Simulation summary

* ScZrP2 in Fd-3m, cubic: GGA-PBEsol density of states within about 0.4 eV of the Fermi level 0.354 states/eV per atom, energy relative to the R-3m order -0.014 meV/atom
* LaAuO2 in Pnnm, orthorhombic, +1.5% (010) biaxial strain: HSE06 hybrid DFT calculated smallest direct gap 3.488 eV, energy relative to the unstrained cell 3.427 meV/atom, mean in-plane stress, positive in tension 2.342 GPa
* WTa2Al8 in C2/m, monoclinic: GGA-PBEsol volume 15.5 Å³ per atom
* Y2ScInSb4 in I-4m2: PET-MAD-S 1.6 (machine-learned potential) formation energy -0.92 eV per atom
* Lu2SSe2 in C2, monoclinic: HSE06 hybrid DFT formation energy -2.10 eV per atom
* LiRhS2 in R-3m, rhombohedral: GGA-PBEsol (remark: doubtful) static dielectric constant 28.8
* Sr4Zn3Ga in Pmm2: HSE06 hybrid DFT elastic Debye temperature 192.9 K
* MgCdS2 in P-4m2, tetragonal: MS0 calculated band gap 2.58 eV
* karrooite (magnesium dititanate), +0.8% (010) biaxial strain: r2SCAN meta-GGA (remark: doubtful) hole mass (harmonic mean over directions) 1.113 m_e
* fergusonite lanthanum orthoniobate: GGA-PBEsol (remark: doubtful: the cell's symmetry or starting geometry may have kept it from a lower structure) hole mass (harmonic mean over directions) 2.168 m_e
* SnPtO4 in Cmmm, orthorhombic, -1.5% (100) biaxial strain: mBEEF energy relative to the unstrained cell 11.68 meV/atom, mean in-plane stress, positive in tension -9.903 GPa
* C4H12Br6O4Ta2 in P-1, triclinic, external pressure of 1.5 GPa: HSE06+D3(BJ) volume 13.2 Å³ per atom [experiment: C4H12Br6O4Ta2 (P-1) at ambient pressure: volume = 14.38 Å³/atom (100 K, diffraction)]
* MnFeSi2 in P21, monoclinic: PBEsol+DMFT largest lasting moment of a d shell in the paramagnet 0.669 μB, largest instantaneous moment of a d shell 1.960 μB, mass enhancement of the quasiparticles 1.649
* SnGePb4 in Cm, monoclinic, external pressure of 4 GPa: OFR2 density of states within about 0.2 eV of the Fermi level 0.178 states/eV per atom
* YCoGa5 in P4/mmm, tetragonal: GGA-PBEsol volume 16.6 Å³ per atom
* In4GaAs4Bi in R3m: HSEsol calculated band gap 0.00 eV